TiCoAl [I4mm], -1.5% uniaxial strain along [001]
functional: r2SCAN meta-GGA
unit cell dimension a: 2.836 Å
unit-cell edge length c: 9.961 Å
theoretical density: 5.546 g/cm3
mean nearest-neighbour distance: 2.489 Å
min. Ti–1NN distance: 2.528 Å
longest Ti–neighbour distance in the first coordination sphere: 2.979 Å

BaCu$_{2}$GeS$_{4}$ [P3$_{1}$21, #152], -0.8% biaxial strain in the (0001) plane
functional: r2SCAN meta-GGA
unit cell dimension a: 6.177 Å
unit-cell edge length c: 15.56 Å
theoretical density: 4.510 g/cm3
mean nearest-neighbour distance: 2.370 Å
min. Ba–1NN distance: 3.156 Å
longest Ba–neighbour distance in the first coordination sphere: 3.985 Å
experiment: unstrained BaCu2GeS4 (P3121): a = 6.209 Å (single crystal, 296 K, single-crystal X-ray diffraction); unstrained BaCu2GeS4 (trigonal): density = 4.32 g/cm³ (experimental density)

α-quartz SiO2 [P3221]
functional: HSE06 hybrid DFT
unit cell dimension a: 4.977 Å
unit-cell edge length c: 5.462 Å
theoretical density: 2.554 g/cm3
mean nearest-neighbour distance: 1.610 Å
min. O–1NN distance: 1.610 Å
longest O–neighbour distance in the first coordination sphere: 1.613 Å
experiment: a = 4.914, c = 5.405 Å (α-quartz), density = 2.65 g/cm³ (β-quartz (low-temperature form, trigonal), 293 K)

cesium potassium indium chloride (Cs$_{2}$KInCl$_{6}$) [R$\bar{3}$, #148]
functional: r2SCAN meta-GGA
unit cell dimension a: 7.827 Å
unit-cell edge length c: 18.68 Å
theoretical density: 3.180 g/cm3
mean nearest-neighbour distance: 2.792 Å

PdFeOTe [P4/nmm, #129], at 4.5 GPa
functional: DFT (PBEsol)
unit cell dimension a: 3.836 Å
unit-cell edge length c: 8.112 Å
theoretical density: 8.508 g/cm3
mean nearest-neighbour distance: 2.296 Å
min. Pd–1NN distance: 2.652 Å
longest Pd–neighbour distance in the first coordination sphere: 2.713 Å

Li$_{3}$ClBr$_{2}$ [Imm2, #44]
functional: r2SCAN meta-GGA
unit cell dimension a: 4.050 Å
cell length b: 12.16 Å
unit-cell edge length c: 5.703 Å
theoretical density: 2.556 g/cm3
mean nearest-neighbour distance: 2.425 Å
average distance from Br to its 4 nearest neighbors: 2.526 Å

lithium cadmium tin bromide (Li$_{2}$CdSnBr$_{6}$) [R3, #146]
functional: HSE06 hybrid DFT
unit cell dimension a: 7.068 Å
unit-cell edge length c: 19.36 Å
theoretical density: 4.309 g/cm3
mean nearest-neighbour distance: 2.739 Å
min. Cd–1NN distance: 2.765 Å
longest Cd–neighbour distance in the first coordination sphere: 2.840 Å

Cs2ThBr5I [I4mm, No. 107]
functional: HSE06 hybrid DFT
unit cell dimension a: 8.209 Å
unit-cell edge length c: 11.76 Å
theoretical density: 4.292 g/cm3
mean nearest-neighbour distance: 3.137 Å
min. Cs–1NN distance: 4.089 Å
longest Cs–neighbour distance in the first coordination sphere: 4.175 Å

InAl3P4 [Amm2], at 1.5 GPa
functional: r2SCAN meta-GGA
unit cell dimension a: 3.921 Å
cell length b: 7.846 Å
unit-cell edge length c: 11.09 Å
theoretical density: 3.113 g/cm3
mean nearest-neighbour distance: 2.373 Å
min. In–1NN distance: 2.484 Å

Mg3ZnO4 [Pm-3m], at 20 GPa
functional: r2SCAN meta-GGA
unit cell dimension a: 4.089 Å
theoretical density: 4.912 g/cm3
mean nearest-neighbour distance: 2.045 Å
min. Mg–1NN distance: 2.045 Å
longest Mg–neighbour distance in the first coordination sphere: 2.045 Å
change in cell volume: -8.908 %

ScSi2 [P21/m]
functional: r2SCAN meta-GGA
unit cell dimension a: 3.732 Å
cell length b: 3.665 Å
unit-cell edge length c: 7.623 Å
theoretical density: 3.322 g/cm3
mean nearest-neighbour distance: 2.568 Å
average distance from Si to its 8 nearest neighbors: 2.711 Å

potassium barium molybdenum oxide (K$_{2}$BaMo$_{2}$O$_{8}$) [R$\bar{3}$m, #166], -2% uniaxial strain along [1-100]
functional: r2SCAN meta-GGA
unit cell dimension a: 5.923 Å
unit-cell edge length c: 21.49 Å
theoretical density: 4.027 g/cm3
mean nearest-neighbour distance: 1.985 Å
min. K–1NN distance: 2.696 Å
longest K–neighbour distance in the first coordination sphere: 3.134 Å

lithium oxide (LiO$_{8}$) [C2, #5], -2.4% biaxial strain in the (001) plane
functional: r2SCAN meta-GGA
unit cell dimension a: 7.538 Å
cell length b: 5.867 Å
unit-cell edge length c: 4.980 Å
theoretical density: 2.561 g/cm3
lattice strain Δd/d$_{0}$ of the (001) planes: 0.557 %

C2Cl4S2 [P21/c]
functional: r²SCAN+D3(BJ)
unit cell dimension a: 6.326 Å
cell length b: 5.979 Å
unit-cell edge length c: 9.378 Å
theoretical density: 2.179 g/cm3
mean nearest-neighbour distance: 1.791 Å
∠(a, c) of the conventional cell: 98.86 deg

mercury zinc telluride (HgZn$_{4}$Te$_{5}$) [R3m, #160], at 2 GPa
functional: HSE06 hybrid DFT
unit cell dimension a: 4.342 Å
unit-cell edge length c: 53.37 Å
theoretical density: 6.288 g/cm3
mean nearest-neighbour distance: 2.642 Å
min. Zn–1NN distance: 2.620 Å
longest Zn–neighbour distance in the first coordination sphere: 2.646 Å

GaBiO4 [Cmmm]
functional: r2SCAN meta-GGA
unit cell dimension a: 6.555 Å
cell length b: 6.686 Å
unit-cell edge length c: 3.218 Å
theoretical density: 8.071 g/cm3
mean nearest-neighbour distance: 2.001 Å
min. Ga–1NN distance: 1.970 Å